DFT (LDA) run on HfSnCl8 (P2, No. 3) finished: computed band gap = 2.32 eV
DFT-r2SCAN run on Hf5NbN6 (P-3m1, No. 164), biaxially strained by -1% in the (0001) plane finished: volume = 11.2 Å³/atom
vdW-DF-cx run on hafnium titanate (R-3m, No. 166) (remark: doubtful: it includes the strain energy of another functional's geometry) finished: energy of formation = -3.31 eV/atom; vs measured: HfTiO4 (orthorhombic alpha-PbO2 type, disordered, Pbcn): formation enthalpy -2034 kJ/mol (powder, 298 K, oxide-melt solution calorimetry with tabulated oxide enthalpies)
MACE-MPA-0 (machine-learned potential) run on Pb2ZrSnO6 (R3m, No. 160) finished: volume = 14.8 Å³/atom
DFT (LDA) run on Tl3Cl2I (P-6m2, No. 187) (remark: doubtful: it includes the strain energy of another functional's geometry) finished: energy of formation = -0.93 eV/atom
DFT-PBEsol run on VAg3 (Pm-3m, No. 221), +0.5% [111] uniaxial strain finished: net moment = 0.88 μB/atom
DFT-PBE run on YSc3Al2N6 (C2, No. 5) finished: hole mass (harmonic mean over directions) = 0.408 m_e
MACE-MPA-0 (machine-learned potential) run on ScLaO3 (C2/c) finished: lowest optical phonon at the zone centre (negative if imaginary) = 45.76 cm⁻¹
DFT-PBEsol run on PbGeSi (Imma, No. 74) finished: density of states within about 0.2 eV of the Fermi level = 0.332 states/eV per atom
DFT (LDA) run on δ-titanium dihydride, pressure: 3 GPa finished: density of states within about 0.2 eV of the Fermi level = 0.545 states/eV per atom, mean Fermi velocity = 1.997 10⁵ m/s
DFT-PBEsol run on CsCaI2Br (Pmmm, No. 47), biaxially strained by -1% in the (001) plane (remark: without LO-TO splitting) finished: top optical phonon = 244 cm-1
SevenNet-l3i5 (machine-learned potential) run on AlBN2 (R3m, No. 160), biaxially strained by -2% in the (0001) plane finished: energy relative to the unstrained cell = 11.88 meV/atom, mean in-plane stress, positive in tension = -11.63 GPa
DFT-PBE run on LuNiZn (Pnma, No. 62) finished: lattice constant a = 6.652 Å, lattice constant b = 3.862 Å, lattice constant c = 7.908 Å
DFT (LDA) run on rubidium aluminate (Fd-3m, No. 227), (110) in-plane biaxial strain of +3%, no out-of-plane cell relaxation (remark: doubtful) finished: hole mass (harmonic mean over directions) = 1.453 m_e
DFT-PBEsol run on SrLuAl4Ge4 (P2/m, No. 10) finished: density of states within about 0.2 eV of the Fermi level = 0.210 states/eV per atom
MACE-MPA-0 (machine-learned potential) run on clinopyroxene CaCoSi2O6, +2% uniaxial deformation along [010], cell otherwise fixed finished: energy relative to the unstrained cell = 2.152 meV/atom, uniaxial stress, positive in tension = 2.941 GPa
DFT-PBE run on fluorite-type cobalt disilicide (Fm-3m, No. 225), biaxially strained by -1.2% in the (001) plane finished: density of states within about 0.2 eV of the Fermi level = 0.347 states/eV per atom, mean Fermi velocity = 7.353 10⁵ m/s, energy relative to the unstrained cell = 2.104 meV/atom, mean in-plane stress, positive in tension = -2.215 GPa
WC run on LiPdAl2 (Fm-3m, No. 225) finished: density of states within about 0.2 eV of the Fermi level = 0.225 states/eV per atom, mean Fermi velocity = 10.71 10⁵ m/s
DFT-PBEsol run on Zn3SSe2 (P3m1, No. 156) finished: lattice constant a = 3.915 Å, lattice constant c = 9.598 Å, density = 5.034 g/cm³, mean distance to the nearest neighbour = 2.375 Å
DFT-PBEsol run on Ga4NPAs2 (R3m, No. 160) finished: energy of formation = -0.18 eV/atom
LAK run on Sb10Te3 (R-3m, No. 166), biaxially strained by -3% in the (0001) plane finished: computed band gap = 0.00 eV
PBE+D4 run on In5P4As (I-4m2, No. 119), biaxially strained by +0.75% in the (001) plane finished: volume = 26.5 Å³/atom
GW (G0W0@PBE) run on lithium nitrate (R-3c, No. 167) finished: computed band gap = 6.75 eV
DFT-PBEsol run on Pb2TeS (R-3m, No. 166) finished: density = 8.172 g/cm³, mean distance to the nearest neighbour = 3.028 Å, lattice constant a = 4.356 Å, lattice constant c = 21.30 Å, mean distance from the Pb site to its 6 nearest neighbours = 3.082 Å
CHGNet 0.3.0 (machine-learned potential) run on In2GaScN4 (I-4, No. 82), biaxially strained by +0.8% in the (100) plane finished: energy relative to the unstrained cell = 0.347 meV/atom, mean in-plane stress, positive in tension = 0.496 GPa
rev-vdW-DF2 run on BiRuO3 (P4mm) finished: energy of formation = -1.00 eV/atom
DFT-PBEsol run on Sc2TaNbO8 (P1, No. 1) finished: mean electron mass = 2.76 m_e
HSE06@PBE run on CsAu3AsCl (P3m1, No. 156) finished: computed band gap = 1.07 eV
DFT-PBE run on RbO3Cl (R3m, No. 160), +0.8% [1-100] uniaxial strain finished: lattice constant c = 9.130 Å, density = 2.869 g/cm³, mean distance to the nearest neighbour = 1.821 Å, shortest distance from Rb to its first shell of neighbours = 3.062 Å, longest distance from Rb to its first shell of neighbours = 3.184 Å, mean transverse strain = -0.463 %; vs measured: unstrained RbO3Cl (KBrO3 type, R3m): a = 6.092, c = 8.129 Å; unstrained RbO3Cl (R3m): density 3.184 g/cm³ (293 K)
DFT-PBEsol run on ScYN2 (P4/mmm, No. 123) finished: elastic constant C44 = 141.2 GPa, Poisson's ratio (Hill average) = 0.198, longitudinal speed of sound in a polycrystal = 8.460 km/s, transverse speed of sound in a polycrystal = 5.193 km/s, elastic Debye temperature = 728.6 K
DFT-PBEsol run on In5P3As2 (R3m, No. 160), +1% [0001] uniaxial strain finished: volume = 26.7 Å³/atom
DFT (LDA) run on SrC2-II (C2/c) finished: mean electron mass = 0.49 m_e